Simulation summary

Ag3SCl (#221) | DFT (r2SCAN) | calculated min. direct gap: 2.49 eV
Al3RbTeO8 (#166) | r2SCAN+rVV10 | calculated min. direct gap: 3.72 eV
lead thiocyanate (Pb(SCN)2) (#15) | hybrid DFT (HSE06) | calculated min. direct gap: 3.53 eV
WCrMnO6 (#7) | r2SCAN+U | calculated min. direct gap: 1.30 eV
Au3P3H4 (#15) | hybrid DFT (HSE06) | calculated min. direct gap: 3.29 eV
Na2SiAs2 (#72) | hybrid DFT (HSE06) | calculated min. direct gap: 1.65 eV
Rb5Sc3Sb2Se10 (C2/m) | hybrid DFT (HSE06) | calculated min. direct gap: 2.05 eV
vanadium pentoxide (V2O5) (#12) | r2SCAN+rVV10 | calculated min. direct gap: 2.65 eV [experiment: V2O5 (Pmmn): smallest direct gap = 2.3 eV (powder, diffuse reflectance)]
Cu2RaS2 (#139) | HSEsol | calculated min. direct gap: 1.54 eV | mass density: 7.15 g/cc | energy relative to competing phases: -28 meV/atom
BeSe (P42/mnm) | HSEsol | calculated min. direct gap: 4.18 eV | mass density: 4.16 g/cc [experiment: BeSe (sphalerite, F-43m): density = 4.315 g/cm³; BeSe (zincblende, F-43m): smallest direct gap = 5.5 eV (direct gap at zone centre)]
Cu3K3Sb2 (#166) | hybrid DFT (HSE06) | calculated min. direct gap: 1.82 eV | mass density: 3.92 g/cc
Cd2CN2F2 (#12) | hybrid DFT (HSE06) | calculated min. direct gap: 3.82 eV
1T-Gd2CBr2 | HSE06+D3 | calculated min. direct gap: 1.00 eV | mass density: 6.87 g/cc
defect chalcopyrite cadmium indium telluride (#82) | hybrid DFT (HSE06) | calculated min. direct gap: 1.66 eV [experiment: smallest direct gap = 1.25 eV (293 K, unpolarized, optical absorption)]
KNbO3 (Amm2) | hybrid DFT (HSE06) | calculated min. direct gap: 4.36 eV
thallium niobate (TlNbO3) (#46) | DFT (r2SCAN) | calculated min. direct gap: 1.98 eV